With r2SCAN+rVV10, we obtain for Zr2VTe4 in C2/m a maximum local spin magnetic moment μ$_{spin}$ within a sphere of 2.31 μ_B.

With r²SCAN, we obtain for Ba$_2$YAmO$_6$ in Fm$\bar{3}$m, No. 225 a maximum local spin magnetic moment μ$_{spin}$ within a sphere of 3.93 μ_B.

With r2SCAN+U, we obtain for CoPtTeO$_6$ in P4$_2$nm, No. 102 a maximum local spin magnetic moment μ$_{spin}$ within a sphere of 2.56 μ_B and an energy difference E$_{non}$-AM − E$_{AM}$ between the most stable non-altermagnetic and altermagnetic orders of -6.5 meV per magnetic atom.

With r²SCAN, we obtain for CsOs(PO$_4$)$_2$ in P$\bar{3}$, No. 147 a maximum local spin magnetic moment μ$_{spin}$ within a sphere of 1.33 μ_B.

With r2SCAN+rVV10, we obtain for C$_{12}$H$_{12}$CoN$_4$O$_4$ in C2/c, No. 15 a maximum local spin magnetic moment μ$_{spin}$ within a sphere of 2.59 μ_B.

Calculations on Nb5Fe4P4 in I4/m with r²SCAN yield a maximum local spin magnetic moment μ$_{spin}$ within a sphere of 2.35 μ_B and an energy difference E$_{non}$-AM − E$_{AM}$ between the most stable non-altermagnetic and altermagnetic orders of -219 meV per magnetic atom.

Calculations on Na3NiSc2O6 in C2/m with r2SCAN+U yield a maximum local spin magnetic moment μ$_{spin}$ within a sphere of 1.06 μ_B.

Calculations on Li$_2$SrOs$_2$O$_7$ in I4/mmm, No. 139 with r²SCAN yield a maximum local spin magnetic moment μ$_{spin}$ within a sphere of 1.03 μ_B.

With r2SCAN+U, we obtain for CuSeO$_3$ (copper selenite) in Pbca, No. 61 a maximum local spin magnetic moment μ$_{spin}$ within a sphere of 0.72 μ_B and an energy difference E$_{non}$-AM − E$_{AM}$ between the most stable non-altermagnetic and altermagnetic orders of -7.4 meV per magnetic atom. As measured, CuSeO3 (P21/c) has an ordered moment of 0.73 μB (for Cu, the larger of two copper sites' moments, at 1.5 K, by neutron diffraction, on a powder and a single crystal).

Calculations on Cs$_3$Ce$_2$NpTe$_6$ in C2/m, No. 12 with r2SCAN+rVV10 yield a maximum local spin magnetic moment μ$_{spin}$ within a sphere of 3.83 μ_B.

Calculations on D03-type vanadium-gallium with r²SCAN yield a maximum local spin magnetic moment μ$_{spin}$ within a sphere of 1.84 μ_B.

Calculations on Nb$_6$MnRu in I4/mmm, No. 139 with r²SCAN yield a maximum local spin magnetic moment μ$_{spin}$ within a sphere of 2.96 μ_B.

Calculations on Sc$_5$TiAl$_3$ in P6$_3$/mcm, No. 193 with r²SCAN yield a maximum local spin magnetic moment μ$_{spin}$ within a sphere of 1.37 μ_B and an energy difference E$_{non}$-AM − E$_{AM}$ between the most stable non-altermagnetic and altermagnetic orders of -14 meV per magnetic atom.

Calculations on LaFeC in C2/m, No. 12 with r²SCAN yield a maximum local spin magnetic moment μ$_{spin}$ within a sphere of 1.66 μ_B.

With r2SCAN+rVV10, we obtain for FeC$_6$N$_2$H$_4$Br$_2$ in Pmc2$_1$, No. 26 a maximum local spin magnetic moment μ$_{spin}$ within a sphere of 3.38 μ_B and an energy difference E$_{non}$-AM − E$_{AM}$ between the most stable non-altermagnetic and altermagnetic orders of -13 meV per magnetic atom.

With r2SCAN+U, we obtain for trirutile iron tellurate a maximum local spin magnetic moment μ$_{spin}$ within a sphere of 4.02 μ_B and an energy difference E$_{non}$-AM − E$_{AM}$ between the most stable non-altermagnetic and altermagnetic orders of -13 meV per magnetic atom. In the lab, it shows an ordered moment of 4.35 μB (for Fe, 3 K, neutron powder diffraction).